DFT results

Q: What does DFT-r2SCAN give for ScGaO3 [P6_3/mmc]?
A: The mass density is 4.92 g/cm³, the energy relative to the most stable decomposition products is 14 meV atom⁻¹ and the E_coh per atom is 6.04 eV per atom.

Task: estimate the DFT-r2SCAN result for the (001) surface of V2Au6AlC [Pm] (another cut).
Answer: γ_surf 0.87 J/m2

Q: What does PBEsol against the same mixture give for PbMo6S8 Chevrel phase (compare: mixture)?
A: The PBEsol decomposition energy ΔE_decomp (compound minus competing-phase mixture) is 23 meV atom⁻¹.

Q: What does our DFT code (PBE) give for the B-containing Σ = 5 (310) CSL boundary in Cu?
A: The E_seg is -1.25 eV per solute, the strengthening/embrittling energy (positive if embrittling) is -0.775 eV per solute, the energy of segregation of the least tightly bound solute is -1.25 eV and the grain-boundary expansion e_GB is 0.480 Å.

Task: estimate the DFT-r2SCAN result for α-Ta2C [P-3m1].
Answer: Wulff-averaged surface energy 2.84 J/m2, fraction of the Wulff shape covered by the predominant {hkl} family 75 %, flatness of the Wulff construction 1, elongation of the equilibrium morphology 1.01, particle sphericity from the Wulff construction 0.88 and formation energy at a particle size of 5 nm -0.363 eV per atom

Q: What does DFT-r2SCAN give for the Hf2ReOs (311) surface [Fm-3m]?
A: The electron work function is 3.68 eV.

Q: What does Quantum ESPRESSO (PBE, equivalent core) give for H3CO–Si(NH)(O)–CH2–Si–H dimers at −1% strain?
A: The ΔBE(O 1s) is 0.97 eV and the Si 2p core-level shift of the left atom is 2.99 eV.

Q: What does DFT-PBE give for the Sr2Pt2Cd (001) surface [Immm]?
A: The electron work function is 2.21 eV.

Q: What does VASP (PBE, k-mesh) give for 3C-SiC:SV⁰ at ε = (+2, +2, +2)%?
A: The zero-phonon line is 0.5578 eV, the S (Huang-Rhys factor) is 1.51 and the Stark-effect dipole Δp_z is -0.766 D.

Task: estimate the r²SCAN+rVV10 result for Mo2N3 [P-3m1].
Answer: mass density 8.08 g/cm³, E_coh per atom 5.72 eV per atom and density of states at the Fermi level 0.287 per eV per atom

Task: estimate the r²SCAN+rVV10 result for BeInF3 [Pca21].
Answer: ΔH_f -2.83 eV per atom

Task: estimate the DFT-PBE result for the (001) surface of CsIr2PS [I4mm].
Answer: γ_surf 0.21 J/m2

Q: What does DFT-HSE06 give for ⅓ CCH + ⅓ CN + ⅓ H on the C face of 3C-SiC(111) at +0.8% strain?
A: The EA is 5.46 eV.

Task: estimate the DFT-r2SCAN result for TaVO5 [Pnma].
Answer: modulus of rigidity (G) 48 GPa and Young's modulus of elasticity 127 GPa

Q: What does DFT-r2SCAN give for Ca2YNi2 [R-3]?
A: The mass density is 3.93 g/cm³, the energy relative to the most stable decomposition products is 91 meV atom⁻¹, the E_coh per atom is 3.65 eV per atom and the density of states at the Fermi level is 0.61 per eV per atom.

Measurements on YAlGe (Cmcm) find a volume of 20.31 Å³/atom (diffraction).
Task: estimate the DFT-r2SCAN result for YAlGe [Cmcm].
Answer: volume per atom 20.3 Å³/atom

Q: What does the learned potential PET-OMat (on structures that it relaxed and DFT didn't) give for CeAc2O4S [R-3m] (ion: O, by: vacancy)?
A: The vacancy-mediated O migration barrier (MLIP) is 0.21 eV.

Q: What does r²SCAN+rVV10 give for PdPbGe7As [P3m1]?
A: The mass density is 6.52 g/cm³, the E_coh per atom is 3.87 eV per atom and the density of states at the Fermi level is 0.125 per eV per atom.

Q: What does DFT-r2SCAN give for the SrNiSi (101) surface [Pnma] (no spin)?
A: The electron work function is 2.20 eV.

Task: estimate the r²SCAN+rVV10 result for HfSnBr6 [R-3].
Answer: mass density 5.15 g/cm³, energy relative to the most stable decomposition products 32 meV atom⁻¹ and E_coh per atom 3.65 eV per atom

Q: What does DFT-PBE give for CsLa8Sb4 [P4/mmm] (no spin)?
A: The mass density is 5.08 g/cm³, the E_coh per atom is 4.13 eV per atom and the density of states at the Fermi level is 1.03 per eV per atom.

Task: estimate the r²SCAN+U result for CaNiO3 [P6_322].
Answer: volume per atom 12.2 Å³/atom

Task: estimate the DFT-PBE result for K2Th5Si12 [Immm].
Answer: volume per atom 22.6 Å³/atom

Q: What does DFT-r2SCAN give for Hf4CS [P6_3/mmc]?
A: The volume per atom is 17.7 Å³/atom.